| Formula | Space group | Case | Functional | Result | lab value |
|---|---|---|---|---|---|
| VSbO4 | Pbcn | - | r2SCAN+rVV10 | calculated electronic band gap 2.31 eV | - |
| Tl4Mg7La3 | Immm | (123) facet | DFT (r2SCAN) | vacuum work function 3.63 eV | - |
| AlHg2CuS4 | I-4 | - | DFT (r2SCAN) | phonon thermal conductivity κph in the direction where it is highest, from the Boltzmann equation with r2SCAN at 300 K 0.90 W/mK | - |
| Sr2GeSe2S2 | Ama2 | - | PBEsol, with HSE06's band energies | acoustic phonon contribution to electron resistivity (to the nearest 5%) 5 %; electron momentum scattering time 12 fs; mobility of electrons along the most favourable axis, calculated with full matrix elements 42 cm²/Vs; magnitude of the Seebeck coefficient at an electron concentration of 10¹⁸ cm⁻³ in that model 390 μV K⁻¹; electron density-of-states effective mass (HSE06) 0.52 m_0; hole transport lifetime τtr 7 fs | - |
| AlB2-type VB2 | - | spin-orbit: if heavy | DFT (r2SCAN) | electrical resistivity due to phonon scattering at 300 K in the direction of highest conductivity (r²SCAN plus any spin-orbit coupling correction) 6.42 uOhm cm; resistivity anisotropy ρ_max/ρ_min (r2SCAN, with any spin-orbit correction) 1.43; phonon-limited resistivity at 77 K from the Ziman formula (r2SCAN, including any spin-orbit correction) 0.31 uOhm cm; relative temperature coefficient of the electron-phonon resistivity, d(ln ρ)/dT, at 300 K 0.494 % per K; r2SCAN Drude scattering time τ of electrons at 300 K, including any SOC correction 16.0 fs; plasma frequency (r2SCAN, with any SOC correction) 6.16 eV | - |
| Ta3O2 | Aem2 | - | r2SCAN+rVV10 | B0 210 GPa | - |
| WCs2O4 | Pnma | - | a fit to the RPA's screening (on r2SCAN's bands) | screening parameter 1.29 Å⁻¹ | - |
| Ta3YO9 | P21/m | (10-2) facet | DFT (r2SCAN) | E_surf 0.91 J/m2 | - |
| La3NS3 | Pnma | - | DFT (r2SCAN) | E_f -2.34 eV/atom | - |
| rhombohedral Bi2Te3 | R-3m | temperature: 600, bands: hse06, carriers: holes, doping: 19 | r2SCAN's bands fitted to HSE06's (with spin-orbit coupling) | bandgap of the input band structure (HSE06 with SOC) 0.16 eV | - |
| InAs | P42/mnm | - | HSE06 with spin-orbit coupling where it matters, at 300 K | electron density-of-states effective mass (HSE06) 0.04 m_0 | - |
| CsKCl2O8 | P21/m | - | r2SCANh | E_f -0.72 eV/atom | - |
| Cd5SeS4 | R3m | - | self-consistent phonons (a learned potential corrected by r2SCAN+rVV10, on DFT's structure as the potential relaxed it when warm) | lowest temperature of dynamical stability from SCPH with an r2SCAN-corrected MLIP 0.0 K; σ^A (300 K, SCPH, r2SCAN-corrected MLIP, no zero-point motion) 0.27; lowest static phonon frequency among unit-cell-doubling modes at 300 K from SCPH using an r²SCAN-corrected interatomic potential 15 cm^-1; static ω(Γ) of the lowest optical branch at T = 300 K (SCPH, ML potential corrected to r2SCAN) 24 cm^-1; lowest optical phonon frequency at q = 0 in the static limit, if the mode is polar, at 300 K from SCPH with a machine-learned potential corrected to r2SCAN 24 cm^-1; lowest static phonon frequency in the supercell at 300 K (SCPH, r2SCAN-corrected potential) 15 cm^-1 | - |
| InY3Te2 | Immm | - | Boltzmann equation in r2SCAN+rVV10 | relative coherence contribution to the lattice thermal conductivity at 300 K (BTE, r2SCAN) 1.78 %; average phonon linewidth-to-frequency ratio at 300 K from the Boltzmann transport equation with r2SCAN 0.62 % | - |
| Li3ErI6 | C2 | - | r2SCAN+rVV10 | E_f -1.46 eV/atom | - |
| orthorhombic CaTiO3 | Pnma | carriers: electrons | hybrid DFT (HSE06) | minimum vertical separation between the two lowest conduction bands near the CBM (HSE06, up to 5 eV) 0.02 eV | - |
| Ag2SiO3 | P212121 | (010) facet | DFT-PBEsol | E_surf 0.69 J/m2 | - |
| SnSe2 | P21/c | - | r2SCAN+rVV10 | E_f -0.36 eV/atom | SnSe2 (P-3m1): formation enthalpy -121.34 kJ/mol |
| Zn2HgSeS2 | Cmc21 | - | r2SCAN+rVV10 | E_f -0.69 eV/atom | - |
| Sc6CN2 | C2/m | - | r2SCAN with the coupling to phonons | γ (r2SCAN, with SOC correction if any) 13.61 mJ/(mol K²) | - |
| AlCdSbTe | R3m | - | DFT (r2SCAN) | largest principal value of the lattice thermal conductivity tensor at 300 K calculated with the r²SCAN functional 9.79 W/mK | - |
| ZnBa2N2 | I4/mmm | - | hybrid DFT (HSE06) | lattice thermal conductivity along the most conductive direction at 300 K from the Boltzmann transport equation with HSE06 2.65 W/mK | - |
| Na6Ba2Mg | C2/m | - | DFT (r2SCAN) | current spin polarization (I_maj − I_min)/(I_maj + I_min) 0.00 %; lowest intraband plasma frequency over all polarization directions 2.34 eV; maximum plasma frequency over all directions 2.52 eV; resistivity–MFP product 39.5 10⁻¹⁶ Ω m²; best-axis ρλ product 37.0 10⁻¹⁶ Ω m²; ρ0λ along the worst transport axis 42.0 10⁻¹⁶ Ω m² | - |
| ThNdSb2 | I41/amd | - | r2SCAN+rVV10 | E_f -1.29 eV/atom | - |
| Cu2InBS4 | I-4 | - | AMSET without the carriers' screening of phonons (r2SCAN's bands fitted to HSE06's, with spin-orbit coupling) | relative contribution of polar optical phonons to electron scattering in the pure crystal at 600 K 92 %; best-to-worst-axis S²σ ratio at 600 K from AMSET, at the electron concentration that maximizes the best-axis S²σ 1.2; AMSET-calculated best-axis power factor (PF) at 600 K, maximized over electron concentration 5.9 μW/(cm K²); σ (AMSET, ne = 10¹⁹ cm⁻³, T = 600 K) 113 S/cm; electron mobility at n = 10¹⁹ cm⁻³ and 600 K (AMSET) 70 cm²/Vs | - |
| trirutile Al2TeO6 | - | - | DFT (r2SCAN) | average volume per atom 9.6 Å^3/atom | - |
| inverse perovskite Ba3GeO | Pnma | - | hybrid DFT (HSE06) | calculated minimum direct band gap 0.60 eV; calculated Eg (with SOC) 0.59 eV | optical gap 0.58 eV (at an unstated temperature, by diffuse reflectance, on a polycrystal), band gap 0.58 eV (orthorhombic inverse perovskite, ceramic, 300 K, diffuse reflectance) |
| WV7 | R-3m | - | DFT (r2SCAN) | theoretical density 8.19 g cm⁻³; energy above the convex hull of competing phases 9 meV per atom; E_coh per atom 5.11 eV/atom; density of states at the Fermi level 1.18 per eV per atom | - |
| CrTiB4 | P6/mmm | - | DFT (r2SCAN) | E_f -0.72 eV/atom | - |
| stannite-type GaZn2CuS4 | - | - | r2SCAN, an upper bound | polar well depth 0.0 meV per atom; barrier height ΔE for switching the polarization from +P to −P 0.0 meV per atom | - |
| Ga4Mg2La | Immm | (013) facet | DFT (r2SCAN) | E_surf 0.81 J/m2 | - |
| MgZn3O4 | Cm | - | DFT (r2SCAN) | static dielectric constant κ 8.1 | - |